Calculated properties

Calculations on orthorhombic ordered AlP0.8Sb0.2 (Imm2, orthorhombic) (same cell size and shape as Ga5P4Sb) with HSE06 yield a calculated minimum direct energy gap of 1.164 eV. With RS-DDH+SOC, we obtain for InBiTa2O8 (P-1) (+0.8% biaxial strain in the (001) plane) a calculated minimum direct energy gap of 4.604 eV. Calculations on BiGaWO6 (P312) with r²SCAN yield a calculated minimum direct energy gap of 2.083 eV. Calculations on triclinic Sr4HfGe3O12 (P-1, triclinic) with GW (G0W0 from HSE06) yield a calculated minimum direct energy gap of 4.974 eV. Calculations on orthorhombic SrO2 (Immm, orthorhombic) (pressure: 7.5 GPa) with DD-r2SCANH yield a calculated minimum direct energy gap of 6.209 eV. With HSE06, we obtain for trigonal AlB2N3 (P3m1, trigonal) (+1% equibiaxial strain in (11-20)) a calculated minimum direct energy gap of 5.661 eV. Calculations on cubic TiIrAs (F-43m, cubic) (same cell size and shape as TiCoAs) with MS2 yield a calculated minimum direct energy gap of 2.068 eV. Calculations on trigonal HgZn5S3Se3 (P3m1, trigonal) with DD-RSH-CAM yield a calculated minimum direct energy gap of 2.295 eV. Calculations on rhombohedral In3Ga2B2N7 (R3m, rhombohedral) with HSE06 yield a calculated minimum direct energy gap of 1.013 eV. With HSE06, we obtain for tetragonal AlNbO4 (I-4m2, tetragonal) (+2% equibiaxial strain in (001)) a calculated minimum direct energy gap of 3.342 eV. Calculations on monoclinic Sc3In3Ga2N8 (P2/m, monoclinic) with HSE06 yield a calculated minimum direct energy gap of 2.578 eV. Calculations on rhombohedral CaZn3SeTe3 (R3m, rhombohedral) (pressure: 6 GPa) with PBEsol yield a calculated minimum direct energy gap of 1.651 eV. Calculations on rhombohedral AuLiF6 (R-3, rhombohedral) with r2SCAN+SOC yield a calculated minimum direct energy gap of 2.654 eV. With HSE06, we obtain for RbNaSe (P4/nmm) a calculated minimum direct energy gap of 2.974 eV. With r²SCAN, we obtain for defect chalcopyrite CdGa2S4 (I-4) a calculated minimum direct energy gap of 2.724 eV. Experimentally, it has a smallest direct gap of 3.25 eV (thiogallate, 300 K, forbidden transition, optical). With HSE06, we obtain for monoclinic CaIn2Cl4 (C2/m, monoclinic) a calculated minimum direct energy gap of 3.912 eV and a hole effective mass (harmonic mean over directions) of 1.725 m₀. Calculations on orthorhombic GaAl3P2As2 (Amm2, orthorhombic) (pressure: 6 GPa) with WC yield a calculated minimum direct energy gap of 1.284 eV. Calculations on monoclinic Na3TaSe3S (Cm, monoclinic) with HSE06 yield a calculated minimum direct energy gap of 3.487 eV. Calculations on monoclinic YNbO4 (P2/c, monoclinic) with DSH yield a calculated minimum direct energy gap of 6.296 eV. As measured, YNbO4 (C2/c) has a band gap of 4.1 eV (powder, absorption edge and luminescence excitation). Calculations on triclinic WSCl4 (P-1, triclinic) (pressure: 2 GPa) with r²SCAN yield a calculated minimum direct energy gap of 1.892 eV. With evGW@r2SCAN, we obtain for tetragonal ordered Ge0.2Si0.8 (I-4m2, tetragonal) a calculated minimum direct energy gap of 1.146 eV. Calculations on rhombohedral In2Ga2S3Se (R3m, rhombohedral) (+1% equibiaxial strain in (0001)) with rev-vdW-DF2 yield a calculated minimum direct energy gap of 0.593 eV. Calculations on AlPO4 (I-4) with HSE06@PBE yield a calculated minimum direct energy gap of 7.560 eV. With HISS+SOC, we obtain for orthorhombic BaSrMgAs2 (Cmc21, orthorhombic) (pressure: 1 GPa) a calculated minimum direct energy gap of 1.897 eV. With HSE06, we obtain for tetragonal Sr2MgCrO6 (I4/m, tetragonal) (remark: doubtful) a calculated minimum direct energy gap of 1.482 eV and a hole effective mass (harmonic mean over directions) of 1.255 m₀. Calculations on Mg2CuGaSe4 (I-42m) with DSH yield a calculated minimum direct energy gap of 2.981 eV. Calculations on tetragonal ordered Si0.1Ge0.9 (I-4m2, tetragonal) (-1.6% [110] uniaxial strain) with r2SCAN0 yield a calculated minimum direct energy gap of 1.675 eV, an elastic strain energy of 2.058 meV atom⁻¹ and a σ_uniaxial (tensile > 0) of -1.859 GPa. Calculations on trigonal ordered WSe1.25Te0.75 (P3m1, trigonal) with r²SCAN yield a calculated minimum direct energy gap of 0.576 eV. Calculations on InAl2N3 (P-3m1) (+1% uniaxial strain along [1-100]) with HSE06 yield a calculated minimum direct energy gap of 4.147 eV. Calculations on FrLiHgTeSe (C2221) with HSE06 yield a calculated minimum direct energy gap of 1.497 eV. Calculations on monoclinic ordered SnSe0.75S1.25 (Cm, monoclinic) with vdW-DF2 yield a calculated minimum direct energy gap of 0.727 eV. Experimentally, SnSe0.75S1.25 (alloy, P-3m1) has an optical gap of 1.71 eV (300 K, piezoreflectance). Calculations on K2YO6Cl (Fm-3m) with r2SCAN+D3(BJ)-ATM yield a calculated minimum direct energy gap of 1.486 eV.